Computed values

Within r2SCAN+SOC, IrSi (space group P21/c) (remark: doubtful: it includes the strain energy of another functional's geometry) is found to have a formation enthalpy of -0.64 eV per atom. As measured, IrSi (Pnma) has a formation enthalpy of -128.8 kJ/mol (powder, high-temperature direct synthesis calorimetry).

W3Ta3Si2Ge (space group P-62m) was studied in r2SCAN-L, where its formation enthalpy equals -0.22 eV per atom.

ordered Hg0.2Zn0.8Se0.2Te0.8 (space group R3m) was studied in r2SCAN+SOC (remark: doubtful: it includes the strain energy of another functional's geometry), where its formation enthalpy equals -0.51 eV per atom.

Within DFT-HSE06, a 2D slab of GeBi2S4 (space group R-3m) (1 layer) (remark: doubtful: it includes the strain energy of another functional's geometry) is found to have a formation enthalpy of -0.27 eV per atom.

Within DFT-PBEsol, LiNbFeSn (space group F-43m) is found to have a formation enthalpy of -0.28 eV per atom.

Within DFT-HSE06, AlZn2Cu5 (space group I4/mmm) (remark: doubtful: it includes the strain energy of another functional's geometry) is found to have a formation enthalpy of -0.14 eV per atom.

ScSbTe3 (space group Pnma) was studied in PET-OMat-S (machine-learned potential), where its formation enthalpy equals -0.66 eV per atom.

Within rVV10, a 2D slab of Bi2PbS4 (space group R-3m) (1 layer) is found to have a formation enthalpy of -0.50 eV per atom.

Within SevenNet-0 (machine-learned potential), Hf4InSn (space group P4/mcc) is found to have a formation enthalpy of -0.14 eV per atom.

Within DFT-HSE06, Ru2RhCo5 (space group P3m1) (remark: doubtful: it includes the strain energy of another functional's geometry) is found to have a formation enthalpy of 0.08 eV per atom.

SnCo4Hf8Sb3 (space group Cm) was studied in DFT-HSE06 (remark: doubtful: it includes the strain energy of another functional's geometry), where its formation enthalpy equals -0.38 eV per atom.

Within DFT-PBEsol, CuSbS2 (space group C2/c) is found to have a formation enthalpy of -0.16 eV per atom. As measured, CuSbS2 (Pnma) has a formation enthalpy of -127 kJ/mol (at 298 K, by electromotive force measurements).

Within MS-PBEl, ZnRu3Si2 (space group P4/mmm) (remark: doubtful: it includes the strain energy of another functional's geometry) is found to have a formation enthalpy of -0.48 eV per atom.

ordered Y4BiTe1.5S1.5 (space group C2/m) was studied in SevenNet-0 (machine-learned potential), where its formation enthalpy equals -1.44 eV per atom.

Within DFT-PBEsol, HgCaBr2 (space group R-3m) is found to have a formation enthalpy of -1.55 eV per atom.

Within DFT (LDA), Al8Mo3 (space group C2/m) (remark: doubtful: it includes the strain energy of another functional's geometry) is found to have a formation enthalpy of -0.33 eV per atom.

Within optPBE-vdW, CaMnF6 (space group C2/m) (remark: doubtful: it includes the strain energy of another functional's geometry) is found to have a formation enthalpy of -3.12 eV per atom.

Within rMS-RPBEl, ordered Hf0.25Zr0.5Ti0.25O2 (space group C222) is found to have a formation enthalpy of -3.23 eV per atom.

Within DFT (LDA), SnAl3Pt4La2 (space group P-4m2) (remark: doubtful: it includes the strain energy of another functional's geometry) is found to have a formation enthalpy of -1.06 eV per atom.

Within r2SCAN+D3(BJ)-ATM, Pd6Sc3In2Y (space group Immm) is found to have a formation enthalpy of -0.87 eV per atom.

Pb2MgS3 (space group P-3m1) was studied in r2SCAN+SOC (remark: doubtful: it includes the strain energy of another functional's geometry), where its formation enthalpy equals -0.88 eV per atom.

ordered Cd0.5Zn0.5S0.75Te0.25 (space group R3m) was studied in WC (remark: doubtful: it includes the strain energy of another functional's geometry), where its formation enthalpy equals -0.52 eV per atom.

Within DFT-PBEsol, Mg2Y3ScPd6 (space group I4mm) is found to have a formation enthalpy of -0.80 eV per atom.

Within MS0, LuLiS2 (space group I41/amd) is found to have a formation enthalpy of -1.97 eV per atom.